Calculated properties

PBEsol predicts that KNaLiRhH6 (F-43m) has an isotropic shear modulus μ (Hill approximation) of 24.84 GPa, a VRH-averaged elastic modulus E of 61.10 GPa, an ω_max(Γ) of the simulation cell of 1861 cm-1, an energy relative to the composition-weighted average of Na2LiRhH6 and K2LiRhH6 in their Fm-3m forms of 12.91 meV/atom, a Poisson's ratio (Voigt–Reuss–Hill average) of 0.230 and a longitudinal wave speed cL in a polycrystal of 5.015 km/s.
SevenNet-0 (machine-learned potential) predicts that tetragonal PbSn3La4O4 (I4mm, tetragonal) has an isotropic shear modulus μ (Hill approximation) of 15.22 GPa, a VRH-averaged elastic modulus E of 41.63 GPa, an ω_max(Γ) of the simulation cell of 421.5 cm-1, an energy relative to the composition-weighted average of LaSnO and LaPbO in their P4/nmm forms of 8.104 meV/atom, a Poisson's ratio (Voigt–Reuss–Hill average) of 0.368 and a longitudinal wave speed cL in a polycrystal of 3.265 km/s.
PET-OMAD-S (machine-learned potential) predicts that monoclinic W2Ta (P21/m, monoclinic) has an isotropic shear modulus μ (Hill approximation) of 93.68 GPa, a VRH-averaged elastic modulus E of 250.1 GPa, a Poisson's ratio (Voigt–Reuss–Hill average) of 0.335, a longitudinal wave speed cL in a polycrystal of 4.496 km/s, a vt (polycrystal) of 2.241 km/s and a θD^el of 295.4 K.
EAM (force field) predicts that Fe2Co3PdPt (Cm) has an isotropic shear modulus μ (Hill approximation) of 46.33 GPa, a VRH-averaged elastic modulus E of 127.8 GPa, an ω_max(Γ) of the simulation cell of 270.6 cm-1, a Poisson's ratio (Voigt–Reuss–Hill average) of 0.380, a longitudinal wave speed cL in a polycrystal of 4.559 km/s and a vt (polycrystal) of 2.007 km/s.
PBEsol gives rhombohedral Sn2CdPb2S5 (R-3m, rhombohedral) an isotropic shear modulus μ (Hill approximation) of 26.35 GPa, a VRH-averaged elastic modulus E of 69.56 GPa, an elastic constant C11 of 97.43 GPa, an elastic constant C12 of 48.10 GPa, an elastic constant C13 of 50.10 GPa and an elastic constant C33 of 88.87 GPa.
HSE06 gives CsRb2Ag3AsP (R3m) an isotropic shear modulus μ (Hill approximation) of 9.86 GPa, a VRH-averaged elastic modulus E of 25.75 GPa, an energy relative to the composition-weighted average of CsRb2Ag3As2 and CsRb2Ag3P2 in their R-3m forms of 0.674 meV/atom, a Poisson's ratio (Voigt–Reuss–Hill average) of 0.306, a longitudinal wave speed cL in a polycrystal of 2.677 km/s and a vt (polycrystal) of 1.415 km/s.
PET-MAD-S 1.6 (machine-learned potential) gives tetragonal VFr2OF5 (I4mm, tetragonal) an isotropic shear modulus μ (Hill approximation) of 8.42 GPa, a VRH-averaged elastic modulus E of 22.88 GPa, an elastic constant C11 of 40.32 GPa, an elastic constant C12 of 20.12 GPa, an elastic constant C13 of 21.59 GPa and an elastic constant C33 of 34.59 GPa.
PET-OMat-S (machine-learned potential) predicts that monoclinic NiCu11Hf4 (Cm, monoclinic) has an isotropic shear modulus μ (Hill approximation) of 47.29 GPa, a VRH-averaged elastic modulus E of 127.3 GPa, an ω_max(Γ) of the simulation cell of 218.1 cm-1, an energy relative to the composition-weighted average of HfNi3 and HfCu3 in their Pmmn forms of -1.261 meV/atom, a Poisson's ratio (Voigt–Reuss–Hill average) of 0.346 and a longitudinal wave speed cL in a polycrystal of 4.301 km/s.
MACE-MPA-0 (machine-learned potential) gives orthorhombic Zn4CdMgO6 (Cmmm, orthorhombic) an isotropic shear modulus μ (Hill approximation) of 60.11 GPa, a VRH-averaged elastic modulus E of 159.8 GPa, an ω_max(Γ) of the simulation cell of 527.3 cm-1, an energy relative to the composition-weighted average of MgZn2O3 and CdZn2O3 in their I4/mmm forms of 17.77 meV/atom, a Poisson's ratio (Voigt–Reuss–Hill average) of 0.329 and a longitudinal wave speed cL in a polycrystal of 6.093 km/s.
SevenNet-0 (machine-learned potential) predicts that triclinic BiAgCuO4 (P-1, triclinic) has an isotropic shear modulus μ (Hill approximation) of 34.66 GPa, a VRH-averaged elastic modulus E of 94.20 GPa, an ω_max(Γ) of the simulation cell of 512.6 cm-1, an energy relative to the composition-weighted average of Cu2BiO4 and Ag2BiO4 in their I41/a forms of 19.98 meV/atom, a Poisson's ratio (Voigt–Reuss–Hill average) of 0.359 and a longitudinal wave speed cL in a polycrystal of 4.366 km/s.
PET-MAD-S 1.6+D3(BJ) (machine-learned potential) gives tetragonal AgLi2NaI4 (I-42m, tetragonal) an isotropic shear modulus μ (Hill approximation) of 1.83 GPa, a VRH-averaged elastic modulus E of 5.32 GPa, an elastic constant C11 of 18.43 GPa, an elastic constant C12 of 16.55 GPa, an elastic constant C13 of 17.19 GPa and an elastic constant C33 of 22.03 GPa.
PET-OMat-S (machine-learned potential) gives cubic RhPd3Cr12 (Fm-3, cubic) an isotropic shear modulus μ (Hill approximation) of 62.26 GPa, a VRH-averaged elastic modulus E of 159.1 GPa, an ω_max(Γ) of the simulation cell of 263.2 cm-1, an energy relative to the composition-weighted average of Cr3Rh and Cr3Pd in their Pm-3n forms of 2.069 meV/atom, a Poisson's ratio (Voigt–Reuss–Hill average) of 0.278 and a longitudinal wave speed cL in a polycrystal of 4.837 km/s.
PET-OMat-S (machine-learned potential) gives CsTl4I5 (Immm) an isotropic shear modulus μ (Hill approximation) of 4.91 GPa, a VRH-averaged elastic modulus E of 12.92 GPa, a Poisson's ratio (Voigt–Reuss–Hill average) of 0.315, a longitudinal wave speed cL in a polycrystal of 1.825 km/s, a vt (polycrystal) of 0.948 km/s and a θD^el of 86.82 K.
PET-MAD-S 1.6 (machine-learned potential) predicts that tetragonal Zn5Hf4Mg (P4/mmm, tetragonal) (remark: doubtful: it relaxed to a cell whose proportions differ from the given one's by over 8%) has an isotropic shear modulus μ (Hill approximation) of 30.99 GPa, a VRH-averaged elastic modulus E of 84.08 GPa, an elastic constant C11 of 132.3 GPa, an elastic constant C12 of 71.54 GPa, an elastic constant C13 of 92.75 GPa and an elastic constant C33 of 102.0 GPa.
r2SCAN predicts that wurtzite aluminium antimonide has an isotropic shear modulus μ (Hill approximation) of 31.91 GPa, a VRH-averaged elastic modulus E of 80.41 GPa, an elastic constant C11 of 102.6 GPa, an elastic constant C12 of 37.41 GPa, an elastic constant C13 of 25.73 GPa and an elastic constant C33 of 119.8 GPa. Experimentally, AlSb (F-43m) has a shear modulus of 31.9 GPa and a Young's modulus of 83 GPa (polycrystal, 298 K).
PET-OMat-S (machine-learned potential) gives Au6CuIn2 (P42/mnm) an isotropic shear modulus μ (Hill approximation) of 17.01 GPa, a VRH-averaged elastic modulus E of 48.47 GPa, an elastic constant C11 of 120.0 GPa, an elastic constant C12 of 93.40 GPa, an elastic constant C13 of 105.3 GPa and an elastic constant C33 of 130.5 GPa.